Formula	Space group	Case	Functional	Remark	Result	measured
tantalum pentoxide(010) surface	Pmmn, no. 59	6.6 Å thin film	GGA-PBE	-	computed band gap 1.91 eV	bulk Ta2O5 (Amm2): band gap 4.0 eV (powder, diffuse reflectance)
InAlAsP	P3m1	(11-20) surface, 8.2 Å film	LDA	-	ionization energy 5.64 eV	-
CN₂Zr₃	P3̄m1, no. 164	-	AM05	-	density of states within about 0.4 eV of the Fermi level 0.290 states/eV per atom	-
boron nitride	Fmm2, no. 42	neutral interstitial hydrogen atom, periodic cell with 24 atoms	rev-vdW-DF2	doubtful: the moment doesn't fit the electron count, so bands are partly filled on this k-mesh	net spin moment of the cell 0.594 μB; largest spin moment on one atom 0.046 μB	-
MoTaW(100) surface	Fmm2, no. 42	7.9 Å thin film	GGA-PBEsol	-	work function 4.17 eV	-
tetragonal strontium titanate(100) surface	-	8.2 Å thin film	GGA-PBEsol	-	mean distance to the nearest neighbour 1.991 Å; distance between the film's outermost nuclei 7.502 Å; shortest distance between two atoms 1.753 Å	-
sodium lutetium sulfide	R3̄m, no. 166	-	PW91	-	computed widest gap near the Fermi level 2.209 eV; computed gap between filled and empty levels 2.209 eV	-
S₂Se₂TaW	P3m1, no. 156	-	vdW-DF-C09	-	density of states within about 0.4 eV of the Fermi level 0.352 states/eV per atom	-
antimony telluride	-	2D slab	PBE+D3	-	mean electron effective mass 0.11 m_e	-
B2 MnPd	Pm-3m	neutral Pd vacancy, 32-atom cell	GGA-PBEsol	-	density of states within about 0.4 eV of the Fermi level 0.653 states/eV per atom; net spin moment of the cell 0.000 μB; largest spin moment on one atom 3.815 μB	-
Ge₃O₉Sb₂	P6₃/m, no. 176	2D slab, 1L	r2SCAN+D3(BJ)	-	electron affinity 1.95 eV	-
omega-phase zirconium(0001) surface	-	11.5 Å thin film	GGA-PBE	-	density of states within about 0.2 eV of the Fermi level 1.232 states/eV per atom	-